Computed values

Formula  Space group  Case  measured  Theory  Remark  Result
Sc4N2SbTe  P-6m2, hexagonal  -  -  SevenNet-0 (machine-learned potential)  -  stiffness matrix element C44 51.81 GPa; Poisson's ratio νH in the Hill approximation 0.307; longitudinal acoustic velocity (polycrystalline average) 5.546 km s⁻¹; S-wave velocity of the polycrystalline material 2.926 km s⁻¹; Debye temperature (elastic) 378.1 K
Zn2HgCdS4  R3m, rhombohedral  -4.5% uniaxial strain along [11-20]  -  GGA-PBEsol  -  lowest optical phonon frequency at Γ (imaginary shown as negative) 24.78 1/cm
PdCu5V2  C222, orthorhombic  -  -  r2SCAN meta-GGA  not the ground state  density 8.558 g/cm^3; average nearest-neighbor distance ⟨dNN⟩ 2.575 Å; cell length a 5.197 Å; b-axis lattice constant 7.544 Å; lattice parameter c 5.207 Å; average distance between Pd and its 12 nearest neighbours 2.632 Å
ordered Hg0.25Mg0.75O  P-4m2, tetragonal  -  -  WC  -  theoretical Eg^dir 0.739 eV
wolframite-type VInO4  -  -  -  HSE06+BSE  -  lowest direct exciton binding energy 0.405 eV; energy of the lowest optically active exciton 2.634 eV; index of refraction at 589 nm (excitons included) 2.648
Ge6SiC  R3m, rhombohedral  +0.5% uniaxial strain along [0001]  -  r²SCAN+rVV10  -  density of states within about 0.2 eV of the Fermi energy 0.059 states/eV per atom; strain-induced change in total energy 0.303 meV/atom; tension-positive uniaxial stress 0.982 GPa
beta-Sn3N4  -  -  Sn3N4 (Fd-3m): band gap 1.6 eV (powder, soft X-ray absorption and emission spectroscopy)  HSE06 hybrid DFT  -  theoretical Eg^dir 1.490 eV
Zr2S2SeTe  P3m1  +1.5% biaxial strain in the (0001) plane  -  HSE06+D3(BJ)  -  theoretical band-gap energy 0.00 eV
Y2ZnGa3  P3m1  -  -  r²SCAN+SOC  -  E_form -0.70 eV atom⁻¹
Zn2SrBa3P2Sb2  Pm, monoclinic  on the lattice of Ba3SrZn2As2Sb2  -  HSE06 hybrid DFT  -  theoretical band-gap energy 1.11 eV
hexagonal CdTe  -  +1% biaxial strain in the (11-20) plane  CdTe (P63mc): band gap 1.47 eV (film, UV-Vis absorption)  r²SCANh+SOC  -  theoretical Eg^dir 1.385 eV; strain-induced change in total energy 1.382 meV/atom; mean in-plane stress (negative in compression) 0.634 GPa
Al4CO4  Cmc2_1, orthorhombic  -  -  GGA-PBEsol  without LO-TO splitting  ω_max(Γ) 892 1/cm
Sn4PbMgSe6  P2/m, monoclinic  -  -  GGA-PBEsol  -  Hill shear modulus 28.68 GPa; aggregate Young's modulus Y (VRH) 73.40 GPa; Poisson's ratio νH in the Hill approximation 0.280; longitudinal acoustic velocity (polycrystalline average) 3.853 km s⁻¹; S-wave velocity of the polycrystalline material 2.131 km s⁻¹; Debye temperature (elastic) 239.0 K
AuKGe2  P4/mmm, tetragonal  -  -  SevenNet-0 (machine-learned potential)  -  lowest optical phonon frequency at Γ (imaginary shown as negative) -56.75 1/cm
ordered Sr0.5Ca1.5Cu  P4mm, tetragonal  -  -  HSE06 hybrid DFT  -  mean atomic volume 31.6 A^3/atom
VYS4  I4_1/a, tetragonal  -  -  GGA-PBEsol  -  lowest optical phonon frequency at Γ (imaginary shown as negative) 60.93 1/cm